Compound & Space group & Case & expt. & Theory & Result \\
\hline
thallium fluoride (TlF3) & Fm-3m & - & TlF3 (Pnma): volume = 12.25 Å³/atom (diffraction) & hybrid DFT (HSE06) & mean atomic volume 10.5 Å^3/atom \\
FeSi-type SnRh & - & - & - & DFT (PBE) & heat of formation -0.44 eV per atom \\
Ba3Fe8Ge2As6 & Amm2 & transition: Néel & - & r2SCAN linear response, Monte Carlo & Néel temperature from linear-response theory 880 K \\
LuHfTe & I4/mmm & - & - & r2SCAN+rVV10 & volumetric mass density 11.51 g/cm^3; energy above the convex hull of competing phases 145 meV per atom; E_coh 5.33 eV per atom; electronic DOS g(EF) 0.51 per eV per atom \\